Computed values

1. B2 MgAg (Pm-3m, #221): PBE+D3(BJ) mean atomic volume 17.4 Å3/atom; vs measured: volume 18.16 Å³/atom (diffraction)
2. Sc4CuAu3 (Im-3m, #229): GGA-PBEsol (remark: doubtful: the cell and its end members may not have kept one structure) excess enthalpy over a mechanical mixture of Pm-3m ScAu and Pm-3m ScCu 0.956 meV per atom
3. FeSeS (P2/m), 1 + 1 superlattice: GGA-PBEsol ΔE_f -0.54 eV atom⁻¹
4. AlBNAs (R3m, #160), P = 6 GPa: GGA-PBEsol lattice constant a 3.213 Å, unit-cell parameter c 16.06 Å, theoretical density 4.397 g cm⁻³, mean nearest-neighbour (NN) spacing 1.774 Å, shortest bond length from Al to its first coordination sphere 1.931 Å, longest Al–neighbour distance in the first coordination sphere 1.931 Å
5. Hf2ZrC3 (P-3m1), on the lattice of Hf2TiC3: r²SCAN c-axis resistivity–mean free path product 27.17 10⁻¹⁶ Ω m²
6. Li3Zn2 (R-3m): GGA-PBEsol c-axis resistivity–mean free path product 15.34 10⁻¹⁶ Ω m²
7. ScYAl2N4 (R3m, #160): PET-OMat-S (machine-learned potential) lowest zone-centre optic mode frequency (negative when imaginary) 126.2 1/cm, lattice thermal conductivity at 300 K, averaged over x, y and z 5.381 W/(m·K), 300 K lattice thermal conductivity (LTC) transverse to the c axis 5.945 W/(m·K), average lattice thermal conductivity of the isotopically pure crystal at 300 K 5.382 W/(m·K)
8. Y2C (R-3m): GGA-PBEsol lattice constant a 3.562 Å, unit-cell parameter c 18.27 Å, theoretical density 4.710 g cm⁻³, mean nearest-neighbour (NN) spacing 2.453 Å; vs measured: a = 3.625, c = 17.964 Å (diffraction)